Calculated properties

Task: estimate the optB88-vdW result for the (100) surface of PtSnTe [Pca21] (6.5 Å film) (remark: doubtful: it includes the strain energy of another functional's geometry).
Answer: surface energy per unit area 0.97 J/m2

Task: estimate the r2SCAN result for the (001) surface of tetragonal U$_{2}$RhC$_{2}$ (uranium rhodium carbide) [I4/mmm] (film thickness 6.2 Å) (remark: doubtful: the cell isn't fully relaxed).
Answer: net magnetic moment μ 0.62 μB per atom

Q: What does vdW-DF2 give for a nanosheet of monoclinic ordered W$_{0.5}$Mo$_{0.5}$SSe [P2/m] (3L)?
A: The calculated band gap is 1.00 eV.
Experimentally, W0.5Mo0.5SSe (alloy, P63/mmc) has an optical gap of 1.74 eV (nanostructure, UV-Vis absorbance).

Q: What does r2SCAN give for the (11$\bar{2}$0) surface of rhombohedral ordered In$_{0.25}$Ga$_{0.75}$P$_{0.25}$As$_{0.75}$ [R3m] (film thickness 10.1 Å)?
A: The surface energy per unit area is 0.64 J/m2.

Task: estimate the r2SCAN result for monoclinic Co$_{2}$PdPtNi$_{5}$ intermetallic [Cm].
Answer: DOS within ~0.4 eV of E$_{F}$ 0.970 states/eV per atom, spin polarization P close to the Fermi level -72.60 %, shear modulus (VRH average) 88.48 GPa, Young's modulus E in the Hill approximation 233.0 GPa, highest spin magnetic moment among all atomic sites 2.109 μB and energy of mixing ΔE$_{mix}$ (reference states: Co$_{2}$Pt$_{2}$Ni$_{5}$ and Co$_{2}$Pd$_{2}$Ni$_{5}$, both in space group C2/m) -2.721 meV per atom

Q: What does PBEsol give for triclinic SrMg$_{9}$Pd$_{3}$ intermetallic [P$\bar{1}$]?
A: The length of lattice vector a is 5.609 Å, the lattice constant b is 7.349 Å and the length of lattice vector c is 7.504 Å.

Task: estimate the evGW0@PBEsol result for As incorporated on the P sublattice (site 4 of 4) in monoclinic In$_{2}$GaBP$_{4}$ [Pm] (1 of 16 replaced).
Answer: calculated largest gap near E$_{F}$ 0.807 eV and calculated highest occupied to lowest unoccupied eigenvalue gap 0.807 eV

Q: What does PBEsol give for monoclinic LiTlZnSe$_{2}$ (lithium thallium zinc selenide) [C2/m]?
A: The aggregate shear-wave velocity V$_{S}$ is 1.532 km s⁻¹ and the θ$_{D}$ from the mean sound velocity is 178.2 K.

Q: What does r2SCAN give for Si incorporated on the Ge sublattice in tetragonal ThFe$_{2}$Ge$_{2}$ (thorium iron germanide) [I4/mmm] (1 of 10 replaced)?
A: The DOS within ~0.4 eV of E$_{F}$ is 0.677 states/eV per atom.

Task: estimate the HSE06 result for Hf incorporated on the Ta sublattice in TaCoBa₂O₆ [#225] (1 of 4 replaced).
Answer: total magnetization of the cell 0.999 μB and highest spin magnetic moment among all atomic sites 0.120 μB

Q: What does r2SCAN give for tetragonal PdNiCu intermetallic [I4mm]?
A: The DOS within ~0.2 eV of E$_{F}$ is 1.091 states/eV per atom, the mean carrier speed at the Fermi energy is 2.977 10⁵ m/s, the spin polarization P close to the Fermi level is -68.12 % and the highest spin magnetic moment among all atomic sites is 0.737 μB.

Task: estimate the r2SCAN result for the (100) surface of tetragonal MoPd$_{7}$ intermetallic [I4/mmm] (film thickness 7.8 Å).
Answer: DOS within ~0.2 eV of E$_{F}$ 0.869 states/eV per atom

Q: What does SG4 give for a neutral Ti self-interstitial in orthorhombic Ti$_{6}$Co$_{5}$ intermetallic [Cmmm] (Ti-rich case, periodic cell with 33 atoms) (remark: doubtful: it includes the strain energy of another functional's geometry)?
A: The formation enthalpy is -0.17 eV.

Task: estimate the r2SCAN+SOC result for the (10$\bar{1}$0) surface of hexagonal ScPtSn intermetallic [P6$_{3}$mc] (film thickness 7.8 Å).
Answer: calculated band gap 0.00 eV

Q: What does PBEsol give for UFe2P2 [I4/mmm]?
A: The volume is 13.0 Å3/atom.

Task: estimate the r2SCAN result for rhombohedral Sr$_{2}$BiSbO$_{6}$ [R3].
Answer: B$_{0}$ 105 GPa

Task: estimate the PBEsol result for a neutral missing Sb atom (site 1 of 2) in tetragonal Zr$_{3}$Pd$_{4}$Sb$_{4}$ (zirconium palladium antimonide) [I$\bar{4}$2m] (pure-element reservoirs, 33-atom supercell).
Answer: formation enthalpy 4.61 eV

Q: What does MS-PBEl give for monoclinic In$_{6}$AsSb$_{5}$ [C2]?
A: The calculated highest occupied to lowest unoccupied eigenvalue gap is 0.030 eV.

Q: What does r2SCAN give for monoclinic BaPdSeS [P2$_{1}$/m]?
A: The mean separation ⟨d⟩ between sulfur and its 2 closest neighbors is 2.368 Å and the mean separation ⟨d⟩ between selenium and its 2 closest neighbors is 2.495 Å.

Q: What does PET-OMat-S (machine-learned potential) give for Ti4PdZn [P4/mmm]?
A: The volume is 16.3 Å3/atom.

Task: estimate the PBEsol result for monoclinic Pb$_{7}$S$_{3}$Se$_{4}$ [C2/m].
Answer: lowest optical-branch frequency at the BZ center (negative for an imaginary mode) 32.92 cm⁻¹

Q: What does LDA give for a neutral missing Mo atom in tetragonal calcium molybdate (CaMoO$_{4}$) [I4$_{1}$/amd] (48-atom host supercell)?
A: The total magnetization of the cell is 6 μB and the highest spin magnetic moment among all atomic sites is 1.324 μB.

Q: What does HISS give for monoclinic TiSn$_{2}$Pt$_{2}$Se$_{10}$ (titanium tin platinum selenide) [C2/m]?
A: The calculated E$_{g}$ (direct) is 1.020 eV.

Task: estimate the WC result for the (100) surface of tetragonal CaCu$_{2}$As$_{2}$ (calcium copper arsenide) [P4/nmm] (film thickness 8.2 Å).
Answer: work function 4.15 eV